Simulation summary

Ga₃Al₂N₅ (Imm2) was studied in DFT-r2SCAN, where its static dielectric constant equals 9.1.
LiTiRhPb (F-43m) (-0.5% uniaxial strain along [001]) was studied in DFT-r2SCAN, where its static dielectric constant equals 35.0.
Within DFT-r2SCAN, LiIrSe2 (R-3m) (on the lattice of LiIrS2) (remark: doubtful: two programs disagree under PBEsol) is found to have a static dielectric constant of 18.9.
Within DFT-r2SCAN, LuCuOTe (P4/nmm) is found to have a static dielectric constant of 19.6.
AcAgOSe (P4/nmm) (+1.5% biaxial strain parallel to (110)) was studied in DFT-PBEsol (remark: doubtful), where its static dielectric constant equals 21.2.
Within DFT-PBEsol, AuAlS2 (C2/c) (+1.5% biaxial strain in the (001) plane, other dimensions held) (remark: doubtful) is found to have a static dielectric constant of 13.5.
Within DFT-PBEsol, KNaAsH (P3m1) (remark: doubtful) is found to have a static dielectric constant of 13.1.
Within DFT-PBEsol, ScInN2 (I41/amd) is found to have a static dielectric constant of 46.0.
Within DFT-PBEsol, Al₇NAs₆ (R3) is found to have a static dielectric constant of 12.7.
Within r2SCAN+D3(BJ), alpha-quartz GeO₂ (P3₁21) is found to have a static dielectric constant of 6.0. As measured, GeO2 (P42/mnm) has a static permittivity of 14.5 (single crystal, in the basal plane, infrared reflectance).
ZnAl₂Se₄ (P4̄2m) (+1.5% uniaxial deformation along [110]) was studied in PBEsol+U, where its static dielectric constant equals 9.5.
SrTiN₂ (I4̄2d) was studied in DFT-r2SCAN, where its static dielectric constant equals 17.2.
Within DFT-PBEsol, AlB₄N₅ (I4̄m2) is found to have a static dielectric constant of 8.6.
Within r2SCAN+D3(BJ)-ATM, MgY₂ZrN₄ (I4̄2m) (fixed MgIn₂ZrN₄ cell) is found to have a static dielectric constant of 10.6.
Li₂TlAsO₄ (I4̄2m) was studied in GAM, where its static dielectric constant equals 13.6.
Within DFT-r2SCAN, Ba₂ZnF₆ (P3̄m1) (+1.5% uniaxial deformation along [0001]) is found to have a static dielectric constant of 13.4.